| Crystal | Symmetry | Case | Functional | Volume [A^3/atom] | lab value |
|---|---|---|---|---|---|
| Ni₂In₃ | C2/m | under an applied pressure of 0.5 GPa | PET-OMat-S (machine-learned potential) | 18.3 | Ni2In3 (P-3m1) at ambient pressure: volume 17.65 Å³/atom (diffraction) |
| GeSb₂S₄ | I-4m2 | - | r²SCAN | 23.0 | - |
| TaNbN₂ | Pmm2 | under an applied pressure of 5 GPa | PET-OMat-S (machine-learned potential) | 10.9 | - |
| ZnGeN₂ (zinc germanium nitride) | P-6m2 | - | LDA | 12.2 | ZnGeN2 (Pna21): volume 11.40 Å³/atom (diffraction) |
| Sn2GeSiO8 | Imm2 | -2.4% biaxial strain in the (001) plane | PBE | 10.4 | - |
| KLaZr₂O₆ | Amm2 | - | MACE-MPA-0 (machine-learned potential) | 14.7 | - |
| Hf₃TiO₈ | I-42m | - | PBEsol | 10.7 | - |
| α-quartz germania | - | - | PBEsol+D3(BJ) | 13.1 | volume 13.54 Å³/atom (298 K, diffraction) |
| CoNiCu | P3m1 | -1% uniaxial deformation along [1-100] | EAM (force field) | 11.2 | - |
| LaRhGe₃ | I4mm | (110)-plane biaxial strain: +3% | r²SCAN | 20.6 | - |
| ScLaO₃ | R32 | - | SevenNet-l3i5 (machine-learned potential) | 14.6 | ScLaO3 (Pnma): volume 13.31 Å³/atom (diffraction) |
| SrCu₂O₂ | I4₁/amd | - | PBE | 15.2 | - |